Calculated properties

With PBE, we obtain for ZrRe2 (space group P63/mmc) a V/N of 17.6 Å^3/atom.
With PET-OMat-S (machine-learned potential), we obtain for SnGe2Si9 (space group Cm) a V/N of 22.0 Å^3/atom.
With PET-OMat-S (machine-learned potential), we obtain for NbMoO4 (space group P21/c) a V/N of 11.4 Å^3/atom.
In the lab, VPt3 (Pm-3m) shows a volume of 14.59 Å³/atom (diffraction). With MEAM (force field), we obtain for VPt3 (space group Pm-3m) a V/N of 14.4 Å^3/atom.
Experimentally, GaF3 (R-3c) has a volume of 11.77 Å³/atom (293 K, diffraction). Calculations on gallium(III) fluoride (GaF3) (space group Pm-3m) with SevenNet-0 (machine-learned potential) yield a V/N of 13.9 Å^3/atom.
Calculations on Ti2Mo2CN (space group I-4m2) with PBEsol yield a V/N of 12.4 Å^3/atom.
Experiment gives As (R-3m) a volume of 21.33 Å³/atom (78 K, diffraction). With r2SCAN+rVV10, we obtain for gray arsenic a V/N of 21.9 Å^3/atom.
Measurements on ScN (Fm-3m) find a volume of 10.94 Å³/atom (diffraction). Calculations on rock-salt scandium(III) nitride (space group Fm-3m) with LDA yield a V/N of 10.9 Å^3/atom.
With LDA, we obtain for SnZn2O3 (space group Cm) a V/N of 13.2 Å^3/atom.
With PBE, we obtain for zinc silicon nitride (ZnSiN2) (space group R-3m) a V/N of 8.8 Å^3/atom.
With PBE, we obtain for rock-salt magnesium selenide a V/N of 20.8 Å^3/atom.
Experiment gives AuMg (Pm-3m) a volume of 17.31 Å³/atom (diffraction). Calculations on B2 AuMg with EAM (force field) yield a V/N of 19.1 Å^3/atom.
With PBEsol, we obtain for Mg5Zn2O7 (space group C2/m) a V/N of 9.5 Å^3/atom.
Calculations on GaBi2AlO6 (space group R3) with PBE yield a V/N of 12.0 Å^3/atom.
With PBEsol, we obtain for La2Y2Sc3AlO12 (space group P-4) a V/N of 12.0 Å^3/atom.
With r2SCAN+D3(BJ), we obtain for NbMo3Se8 (space group Pmm2) a V/N of 20.8 Å^3/atom.
Calculations on zinc-blende tin monocarbide with PBE yield a V/N of 16.4 Å^3/atom.
Calculations on W3MoTe7Se (space group Pm) with PBE+D3(BJ) yield a V/N of 23.8 Å^3/atom.
With rev-vdW-DF2, we obtain for SnGeSe2 (space group Pmc21) a V/N of 25.4 Å^3/atom.
Calculations on LaYTa2O8 (space group P2) with MACE-MPA-0 (machine-learned potential) yield a V/N of 13.4 Å^3/atom.
With r2SCAN+D3(BJ), we obtain for K2SeS2 (space group Cmc21) a V/N of 27.0 Å^3/atom.
Calculations on IrRu3 (space group Imm2) with PBEsol yield a V/N of 13.5 Å^3/atom.
Calculations on Sn3Se2Te (space group Immm) with PET-OMAD-S (machine-learned potential) yield a V/N of 27.9 Å^3/atom.
Calculations on Cd2ZnTe3 (space group P3m1) with bond-order (force field) yield a V/N of 31.8 Å^3/atom.